First-principles data

[r²SCAN+U+rVV10] CsNiWCl6 (space group P3m1) (remark: the magnetic order is undecided): largest atomic moment = 1.90 μB, magnetisation = 0.00 T, lead of parallel spins over the best other order = -6 meV per magnetic atom
[r²SCAN+U] Na₂MnCl₄ (space group P4₂/mmc): largest atomic moment = 4.50 μB, magnetisation = 0.00 T, lead of parallel spins over the best other order = -5 meV per magnetic atom
[DFT (PBE)] RbVCl₃ (space group P6₃/mmc): largest atomic moment = 2.25 μB, magnetisation = 0.00 T, lead of parallel spins over the best other order = -208 meV per magnetic atom; vs measured: ordered moment = 2.31 μB (for V, neutron diffraction)
[r2SCAN meta-GGA] CeNi₂B₂N (space group I4/mmm): largest atomic moment = 0.40 μB, magnetisation = 0.07 T, size of the spin polarisation at Fermi level = 9 %, lead of parallel spins over the best other order = 9 meV per magnetic atom
[r2SCAN meta-GGA] K3Co4F13 (space group I4/mmm): largest atomic moment = 2.85 μB, magnetisation = 0.00 T
[r2SCAN meta-GGA] YFe₃CoB (space group P6/mmm): largest atomic moment = 2.51 μB, magnetisation = 0.00 T, size of the spin polarisation at Fermi level = 0.0 %, lead of parallel spins over the best other order = -10 meV per magnetic atom; vs measured: ordered moment = 1.3 μB (for Fe, 300 K, 6i site, neutron diffraction), saturation moment per atom = 1.02 μB
[r2SCAN meta-GGA] YNb3O6 (space group Immm): largest atomic moment = 0.36 μB, magnetisation = 0.00 T, lead of parallel spins over the best other order = -2 meV per magnetic atom
[r²SCAN+U] Mn2FeCr3O8 (space group R-3m): largest atomic moment = 3.99 μB
[r²SCAN+rVV10] NaGdBr₄ (space group P1̄) (remark: the magnetic order is undecided): largest atomic moment = 6.97 μB, magnetisation = 0.46 T, lead of parallel spins over the best other order = 0.0 meV per magnetic atom
[r²SCAN+U] Rb₆V₁₁O₂₈ (space group Cm) (remark: the magnetic order is undecided): largest atomic moment = 1.39 μB, magnetisation = 0.08 T
[r²SCAN+U] Mn₂O₅ (space group Cmmm) (remark: the magnetic order is undecided): largest atomic moment = 2.22 μB, magnetisation = 0.00 T, size of the spin polarisation at Fermi level = 0.0 %, lead of parallel spins over the best other order = -39 meV per magnetic atom
[r²SCAN+rVV10] Fe(OH)Cl₂·H₂O (space group P1): largest atomic moment = 3.82 μB, magnetisation = 0.00 T, lead of parallel spins over the best other order = -44 meV per magnetic atom
[r²SCAN+rVV10] Gd(OH)2Br (space group P21/m): largest atomic moment = 6.89 μB, magnetisation = 0.00 T, lead of parallel spins over the best other order = -1 meV per magnetic atom
[r²SCAN+U] AgTiF₆ (space group C2) (remark: the magnetic order is undecided): largest atomic moment = 0.52 μB, magnetisation = 0.10 T, size of the spin polarisation at Fermi level = 100 %, lead of parallel spins over the best other order = 0.0 meV per magnetic atom
[r²SCAN+U] ZnMnF4 (space group Pnc2): largest atomic moment = 4.22 μB, magnetisation = 0.00 T, lead of parallel spins over the best other order = -8.4 meV per magnetic atom
[r²SCAN+U] Cs₂VF₆ (space group I4/mmm) (remark: the magnetic order is undecided): largest atomic moment = 0.78 μB, magnetisation = 0.06 T, lead of parallel spins over the best other order = 0.0 meV per magnetic atom
[r2SCAN meta-GGA] HfPtAl (space group P6₃/mmc) (remark: the magnetic order is undecided): largest atomic moment = 0.12 μB, magnetisation = 0.04 T, size of the spin polarisation at Fermi level = 25 %, lead of parallel spins over the best other order = 4 meV per magnetic atom
[r2SCAN meta-GGA] Ni₆Fe₃Si₃O₁₆ (space group Cm): largest atomic moment = 3.58 μB, magnetisation = 0.00 T, lead of parallel spins over the best other order = -91 meV per magnetic atom
[r²SCAN+U] BaNi₃O₆ (space group C2/m): largest atomic moment = 1.66 μB, magnetisation = 0.00 T, lead of parallel spins over the best other order = -4 meV per magnetic atom
[r2SCAN meta-GGA] chalcopyrite MnGeAs₂: largest atomic moment = 4.09 μB, magnetisation = 0.00 T, lead of parallel spins over the best other order = -126.8 meV per magnetic atom
[DFT (PBE)] LiCrTe2 (space group P-3m1): largest atomic moment = 3.04 μB, magnetisation = 0.00 T, lead of parallel spins over the best other order = -1 meV per magnetic atom; vs measured: ordered moment = 3.09 μB (for Cr, 1.8 K, neutron powder diffraction)
[DFT (PBE)] NiAs-type CrTe: largest atomic moment = 3.64 μB, size of the spin polarisation at Fermi level = 38 %, lead of parallel spins over the best other order = 14.3 meV per magnetic atom; vs measured: ordered moment = 2.45 μB (NiAs type, for Cr)
[r²SCAN+U] Fe₅V₃O₁₂ (space group R3): largest atomic moment = 3.90 μB, magnetisation = 0.52 T
[r2SCAN meta-GGA] Fe₂GeN₃ (space group C222₁): largest atomic moment = 3.27 μB, magnetisation = 0.00 T, lead of parallel spins over the best other order = -321.6 meV per magnetic atom